We ran r2SCAN on La3YSi4O13 [P-1, no. 2] and found that its compression modulus is 96 GPa.
When Ga15PbSnSb15 [Cm, no. 8] (gap: own, wavelength: 589, thickness: 500) is calculated with r²SCAN with independent particles and HSEsol's gap, where absorption reaches 1 per μm (remark: by direct transitions alone, 0.22 eV above the indirect gap), the photon energy at which the absorption coefficient reaches 1 μm⁻¹ is 0.54 eV.
We ran G0W0@r²SCAN on MgSc2O4 [Fd-3m, no. 227] and found that its minimum vertical band gap from one-shot GW with spin-orbit coupling is 6.81 eV and its calculated Eg,dir − Eg (G0W0+SOC) is 0.00 eV.
We ran LDA on LuWN3 [C2/c, no. 15] and found that its mean atomic volume is 14.2 Å^3/atom.
We ran r²SCAN+rVV10 on a (120) slab of PbBr2 [Pca21, no. 29] and found that its surface energy γ is 0.28 J m-2.
When Hg3Zn3Se4S2 [P-4m2] is calculated with r²SCAN+rVV10, the mean atomic volume is 24.3 Å^3/atom.
We ran HSE06 on Cr11V4O24 [R3] and found that its magnetic moment is 0.10 μB per atom.
We ran r2SCAN on HfV26C27 [Fm-3m, no. 225] and found that its compression modulus is 316 GPa.
We ran r2SCAN on Fe2HfAl [Fm-3m] and found that its ΔHf is -0.17 eV atom⁻¹.
We ran HSE06 fit to orders, Monte Carlo on NaRuO3 [R-3] (transition: Néel) and found that its T_N from exchange constants fitted to HSE06 energies of spin configurations is 244 K.
We ran a Pourbaix diagram (r²SCAN, with tabulated energies of ions and oxides) on MgCo8CdB8 [P2/c, no. 13] (pH: 7) and found that its Gibbs free energy relative to the stable Pourbaix phases at 0 V and pH 7 is 1.43 eV atom⁻¹, its fraction of atoms, not counting oxygen and hydrogen, that pass into solution or the gas phase at pH 7 and a potential of 0 V is 100 % and its volume of oxygen-bearing solid decomposition products relative to the original volume at 0 V and pH 7 is 0.0.
When Ba3Sr4O7 [Immm, no. 71] is calculated with r2SCAN, the magnetic moment is 0.00 μB per atom.
When the (010) surface of MoO3 [Pc] (on: anion) is calculated with r2SCAN, the anion-site hydrogen adsorption energy ΔE_ads is -0.71 eV.
We ran r2SCAN on RuO2 [Pa-3] and found that its largest local moment is 0.57 Bohr magnetons, its saturation magnetization is 0.00 T, its abs((N_↑ − N_↓)/(N_↑ + N_↓)) at EF is 0.00 % and its min(E_non-FM) − EFM is -6 meV per magnetic atom.
When perovskite KMgF3 [Pm-3m, no. 221] is calculated with a hybrid's calculation of manganese's light (HSE06 ΔSCF on r²SCAN+U's structure, scaled to measurement), the Mn²⁺ photoluminescence (PL) energy is 2.1 eV.
When MnCo5Pt4 [P-1, no. 2] is calculated with r2SCAN, the ΔHf is -0.20 eV atom⁻¹.
When TiTcGe [P-62m] (elements: metals) is calculated with r2SCAN, the energy cost of the most favourable interchange of two atoms of different species is 2.01 eV.
We ran r2SCAN on FeAl [R-3m, no. 166] (remark: the magnetic order is undecided) and found that its magnetic moment is 1.15 μB per atom.
We ran r2SCAN on Li3In17N18 [Cm, no. 8] and found that its D_calc is 6.57 g/cm³, its decomposition energy (negative if stable) is 20 meV/atom and its cohesion energy is 3.60 eV atom⁻¹.
When the (011) surface of WIr [Pmma] is calculated with r2SCAN, the surface energy γ is 3.09 J m-2.
When Gd2Hf2O7 [Fd-3m, no. 227] is calculated with r2SCAN, the ΔHf is -3.80 eV atom⁻¹.
We ran r2SCAN on Ni3Ir2P3 [I4/mmm, no. 139] and found that its G is 73 GPa and its E-modulus is 195 GPa.
When Sr11Sb4Te5 [Cc] is calculated with r²SCAN+rVV10, the mean atomic volume is 36.4 Å^3/atom.
When Sr4Ag6HgCd(AsO4)6 [P1, no. 1] is calculated with r²SCANh, the calculated band-gap energy is 2.13 eV.